DFT results

DFT (r2SCAN) gives Ge₄Si₅C₃ (space group Pm) (under 8 GPa pressure) a length of lattice vector a of 6.056 Å, a cell parameter along the b axis of 3.482 Å, a c-axis lattice parameter of 8.541 Å, a volumetric mass density of 4.306 g/cm3, a mean NN distance of 2.011 Å and a distance from carbon to the closest atom in its first coordination shell of 1.879 Å. DFT (r2SCAN) predicts that Al₈Au (space group I4/mmm) has a length of lattice vector a of 8.487 Å, a c-axis lattice parameter of 3.977 Å, a volumetric mass density of 4.785 g/cm3, a mean NN distance of 2.816 Å, a distance from aluminum to the closest atom in its first coordination shell of 2.813 Å and a maximum first-shell bond length around aluminum of 2.837 Å. DFT (r2SCAN) gives Ni₂Co₃ (space group R3̄m) a length of lattice vector a of 2.465 Å, a c-axis lattice parameter of 30.36 Å, a volumetric mass density of 9.174 g/cm3 and a mean NN distance of 2.465 Å. DFT (r2SCAN) gives Al₄Fe₃ (space group I4/mmm) a length of lattice vector a of 3.035 Å, a c-axis lattice parameter of 19.79 Å, a volumetric mass density of 5.018 g/cm3 and a mean NN distance of 2.512 Å. r2SCAN+D3(BJ) gives C12H8AuN5O3 (space group C2) (+1.5% biaxial strain in the (001) plane) a length of lattice vector a of 26.59 Å, a cell parameter along the b axis of 7.106 Å, a c-axis lattice parameter of 3.533 Å, a volumetric mass density of 2.334 g/cm3, a mean NN distance of 1.188 Å and a distance from carbon to the closest atom in its first coordination shell of 1.081 Å. DFT (PBEsol) gives CrPt4Ni3 (space group I4/mmm) (-1.2% uniaxial strain along [001]) a length of lattice vector a of 3.802 Å, a c-axis lattice parameter of 14.29 Å, a volumetric mass density of 16.20 g/cm3, a mean NN distance of 2.599 Å, a distance from nickel to the closest atom in its first coordination shell of 2.597 Å and a maximum first-shell bond length around nickel of 2.689 Å. hybrid DFT (HSE06) predicts that Cd3S2Te (space group Cm) (+3% biaxial strain in the (001) plane) has a length of lattice vector a of 7.705 Å, a cell parameter along the b axis of 13.36 Å, a c-axis lattice parameter of 7.357 Å, a volumetric mass density of 4.950 g/cm3, a mean NN distance of 2.621 Å and a distance from sulfur to the closest atom in its first coordination shell of 2.557 Å. HSE06+D3 predicts that C10H14MgN4O8 (space group P-1) (at 2 GPa) has a length of lattice vector a of 5.089 Å, a cell parameter along the b axis of 6.882 Å, a c-axis lattice parameter of 9.484 Å, a volumetric mass density of 1.813 g/cm3, a mean NN distance of 1.139 Å and a distance from nitrogen to the closest atom in its first coordination shell of 1.309 Å. Experiment gives Ni3Nb (I4/mmm) a = 3.62, c = 7.41 Å (diffraction). DFT (r2SCAN) predicts that γ''-Ni₃Nb has a length of lattice vector a of 3.605 Å, a c-axis lattice parameter of 7.417 Å, a volumetric mass density of 9.265 g/cm3, a mean NN distance of 2.549 Å and a shortest Ni nearest-neighbor distance of 2.549 Å. DFT (r2SCAN) gives Rh₅Ge (space group C2/m) a length of lattice vector a of 4.667 Å, a cell parameter along the b axis of 8.121 Å, a c-axis lattice parameter of 4.639 Å, a volumetric mass density of 11.76 g/cm3, a mean NN distance of 2.674 Å and a conventional-cell β of 109.4 deg. r2SCAN+D3(BJ) gives SnTe2 (space group R-3m) (at 2 GPa) a length of lattice vector a of 4.138 Å, a c-axis lattice parameter of 54.61 Å, a volumetric mass density of 6.900 g/cm3, a mean NN distance of 2.954 Å and a mean bond length between the Te site and its 3 nearest neighbours of 2.956 Å. In experiments on SeO3 (P-421c) at ambient pressure, the density is 3.44 g/cm³. HSE06+D3 predicts that selenium trioxide (SeO₃) (space group Cmcm) (under 4 GPa pressure) has a length of lattice vector a of 5.494 Å, a cell parameter along the b axis of 9.390 Å, a c-axis lattice parameter of 4.929 Å, a volumetric mass density of 3.316 g/cm3, a mean NN distance of 1.585 Å and a distance from selenium to the closest atom in its first coordination shell of 1.574 Å.